Formula; Symmetry; Case; experimental value; Theory; Remark; Result
tetragonal Nb4CrSi3; #140; (100) face, Nb-terminated, with Si beneath; -; r²SCAN; -; out-of-plane displacement of outer niobium atoms (positive away from the slab centre) -0.11 Å
orthorhombic SrCaZnP2; #36; La(Sr), in the growth limit that most favours this defect; -; r2SCAN with HSE06 band edges; -; defect formation enthalpy with the Fermi energy at midgap 0.20 eV
thortveitite-type manganese(II) pyroarsenate; -; (110) face, terminated by 2 O, with Mn beneath; -; r2SCAN+U; -; surface energy 0.57 J m-2
cubic Ba2HfSnO6; #225; (311) face, terminated by half a plane of Sn, with BaO3 beneath, from the bulk band edges; -; HSE06; -; EA 0.64 eV
monoclinic gallia; -; Fe(Ga)–Ge(Ga) pair; -; HSE06; -; "(2+/1+) CTL above the VBM 0.36 eV; (2+/1+) CTL below the CBM 3.82 eV; (1+/0) CTL above the VBM 3.33 eV; donor ionization energy (1+/0) 0.85 eV"
rocksalt magnesium selenide; -; (311) face, terminated by half a plane of Se, with Mg beneath, from the bulk band edges; -; r²SCAN; -; EA 3.59 eV
PbSb2Te4; R-3m; (10-14) surface, ending in Te over Sb; -; r2SCAN+rVV10; -; scalar surface stress ½ Tr f (positive if tensile) 0.3 N/m
4H-carborundum; -; C(Si)–H(i) pair; -; HSE06; -; "spin magnetic moment in the +1 charge state 0 μB; spin magnetic moment in the 0 charge state 1 μB; spin magnetic moment in the -1 charge state 0 μB"
tetragonal Tl3BiCl6; #84; (101) face, terminated by half a plane of Tl, with Cl and Tl beneath; -; r2SCAN+rVV10; -; surface energy 0.22 J m-2
Lu2Sn2O7; Fd-3m; -; -; r²SCAN; -; calculated band gap Eg 3.47 eV
trigonal Sr2MgH6; #164; Sc(Mg), reservoirs: phases into which the host would decompose; -; r2SCAN with HSE06 band edges; further charges may be stable; "defect formation energy ΔHD,q (q = +1, EF = EV) -1.74 eV; defect formation energy ΔHD,q (q = -1, EF = EV) 5.07 eV"
trigonal yttrium(III) chloride; #163; -; YCl3 (C2/m): volume = 31.05 Å³/atom (diffraction); r2SCAN+rVV10; -; volume 29.9 Å³/atom
AgInSe2; R-3m; (10-14) surface, ending in AgInSe2 over AgInSe2; -; r²SCAN; -; scalar surface stress ½ Tr f (positive if tensile) 0.9 N/m
YAB (YAl3(BO3)4); R32; Mg on Y's site; -; r2SCAN with HSE06 band edges; further charges may be stable; emission bandwidth at 300 K for electron capture by a center of charge 0 0.88 eV
monoclinic ordered Hf0.5Zr0.5O2; #7; V(O)–V(Zr) pair, ordered alloy structure; -; r²SCAN; "the host may rearrange around v_O–v_Zr(0); v_Zr can rearrange into a lower defect"; binding energy Eb (positive = bound) for (V(O)-V(Zr))^{×} from V(O)^{••} + V(Zr)′′ 2.10 eV
LaY0.5V0.5O3; #62; random-alloy phase; -; r2SCAN+U; -; "enthalpy of mixing 38.1 meV/atom; symmetric Margules parameter W 0.762 eV per shared site; total spin moment per atom 0.00 μB per atom; volumetric mass density 6.21 g/cc; relative volume of mixing ΔV_mix/V_Vegard 0.6 %"